Calculated properties

Nb3VSe8 (space group R3m)
functional: r2SCAN+rVV10
remark: the magnetic order is undecided
net magnetization: 0.32 μB/atom

NiPtS2 (space group P4/mbm)
functional: r2SCAN+rVV10
net magnetization: 0.00 μB/atom

InMo(BO3)2 (space group C2/c)
functional: r²SCAN
ΔEf: -2.22 eV/atom

NbCuSiSb (space group Cmcm)
functional: r2SCAN+rVV10
V/N: 17.8 Å³ per atom

FeCo3 (space group Immm), (010) surface
functional: r²SCAN
work function: 4.86 eV

cesium iodate (CsIO3) (space group R3m), (11-20) face
functional: r²SCAN
surface formation energy: 0.25 J m-2

Y2PtAs2 (space group R-3m)
functional: r²SCAN
net magnetization: 0.00 μB/atom

Ti4VNi2Cu (space group P4/mmm), (210) surface
functional: r²SCAN
surface formation energy: 2.12 J m-2

spinel magnesium scandium selenide (space group Fd-3m)
functional: r2SCAN+rVV10
ΔE for loss of solid elemental Se: 1.91 eV per Se atom

Bi2RuO7 (space group C2/c)
functional: r2SCAN+rVV10
max. atomic moment: 0.35 Bohr magnetons
μ0M: 0.00 T

Y2MgSnO6 (space group P21/c)
functional: an optimally tuned hybrid (PBE-based)
tuned percentage of short-range HF exchange: 27.4 %
spread of the Wannier function used for tuning: 1.10 Å²

RbF (space group Cmcm)
functional: HSE
calculated Eg^dir: 7.91 eV
measured: RbF (Fm-3m): band gap 10.3 eV

cubic K2SiF6 (space group Fm-3m)
functional: r²SCAN
ΔEf: -3.42 eV/atom
measured: formation enthalpy -2956 kJ/mol (298 K)

YSnON (space group R3m)
functional: r2SCAN+rVV10
ΔEf: -1.74 eV/atom

ScAl2N3 (space group P3m1)
functional: r²SCAN
max. atomic moment: 0.35 Bohr magnetons
μ0M: 0.01 T
Fermi-level spin polarization magnitude: 64 %
energy of the lowest non-ferromagnetic order relative to the ferromagnetic state: 8 meV per magnetic atom

Ni3Pt2O7 (space group P-1)
functional: r²SCAN
ρ: 8.52 g/cm³
ΔE vs. competing phases: 159 meV per atom
atomization energy per atom: 4.53 eV/atom

Mn4Fe10O21 (space group C2/c)
functional: r2SCAN+U
ΔEf: -1.77 eV/atom

WFe4B2P (space group I4/mcm)
functional: r²SCAN
ρ: 9.08 g/cm³
ΔE vs. competing phases: 170 meV per atom
atomization energy per atom: 5.46 eV/atom
DOS(EF): 0.28 per eV per atom

pyrite-type nickel diselenide
functional: r2SCAN+rVV10
net magnetization: 0.00 μB/atom

B5O3N3 (space group Cc), (11-1) surface
functional: r²SCAN
surface formation energy: 0.76 J m-2

BaCr2ReO6 (space group P6322)
functional: r2SCAN+U
ρ: 5.98 g/cm³
ΔE vs. competing phases: 95 meV per atom

Zn3Fe4S9 (space group P1)
functional: HSE
calculated VBM–CBM gap: 1.65 eV

klockmannite copper(II) selenide
functional: r2SCAN+rVV10
ρ: 6.04 g/cm³
atomization energy per atom: 3.58 eV/atom
DOS(EF): 0.284 per eV per atom
measured: density 6.12 g/cm³ (klockmannite, from lattice constants, X-ray), cohesive energy 603 kJ/mol (heats of formation)

Na3Ru3Mo5O24 (space group P1)
functional: r2SCAN+U
energy of the lowest non-ferromagnetic order relative to the ferromagnetic state: -132 meV per magnetic atom